Simulation summary

InGa5P3As3 (P3m1), pressure: 3 GPa / WC / mean electron effective mass 0.05 m_e
HfGeO4 (P-421m), +2.4% biaxial strain in the (001) plane, other dimensions held / DFT-PBEsol / lowest optical phonon at the zone centre (negative if imaginary) 100.9 cm⁻¹ / mean electronic relative permittivity 4.815 / long-wavelength refractive index (mean over directions) 2.194 / birefringence (extraordinary less ordinary index) 0.125
barium silicide (BaSi2) (I41/amd) / LAK / calculated band gap 0.00 eV; vs experiment: BaSi2 (orthorhombic BaSi2 type, Pnma): band gap = 1.3 eV (300 K, indirect)
matlockite-type BaFCl / DFT (r2SCAN) / formation energy -3.64 eV/atom
M-type lutetium orthotantalate (C2/c) / DFT-PBE / shortest distance from Ta to another atom 1.879 Å
Sc2TaNbO8 (P2), uniaxial strain ε = -2.25% along [001] / revTPSS / calculated smallest direct gap 3.874 eV
Hf4C3N (Pm-3m), +0.8% biaxial strain in the (001) plane / CHGNet 0.3.0 (machine-learned potential) / volume 12.4 Å³/atom
1T-hafnium(IV) sulfide, biaxially strained by -3% in the (0001) plane / PBE+D3(BJ) / energy relative to the unstrained cell 23.46 meV/atom / mean in-plane stress, positive in tension -5.724 GPa
cubic perovskite lead metastannate / DFT (r2SCAN) / volume 13.6 Å³/atom; vs experiment: PbSnO3 (Fd-3m): volume = 15.39 Å³/atom (diffraction)
In2GaAlSb4 (P3m1), +2.4% biaxial (0001) strain at constant perpendicular cell length / DFT-PBEsol / energy relative to the unstrained cell 11.97 meV/atom / mean in-plane stress, positive in tension 2.405 GPa
Ba2CaSn3O9 (P-3m1) / rigid-ion Morse (force field) / shear modulus (Hill average) 90.28 GPa / Young's modulus (Hill average) 226.8 GPa / elastic constant C11 279.2 GPa / elastic constant C12 94.24 GPa / elastic constant C13 93.40 GPa / elastic constant C33 274.7 GPa
HfZr2TiO8 (P2), strained +1.5% in shear between [010] and [001] / PBEsol+U / energy relative to the unstrained cell 0.420 meV/atom / shear stress 0.657 GPa
diantimony triselenide (Sb2Se3), 2D form, uniaxial strain εxx = +2%, x ∥ shortest lattice vector / DFT-PBEsol (remark: doubtful) / hole mass (harmonic mean over directions) 0.868 m_e
lead hafnium oxide (PbHfO3) (R3m), biaxially strained by -1% in the (0001) plane / DFT (r2SCAN) / calculated smallest direct gap 3.446 eV; vs experiment: unstrained PbHfO3 (perovskite, Pbam): band gap = 3.4 eV (optical measurement)
WMoS3Se (Cm), biaxially strained by +0.75% in the (100) plane / GFN1-xTB (tight binding) (remark: doubtful: it relaxed to a cell whose proportions differ from the given one's by over 8%) / calculated smallest direct gap 1.585 eV
Dy3Mn2C6 (P63/m) / DFT-PBE / volume 12.8 Å³/atom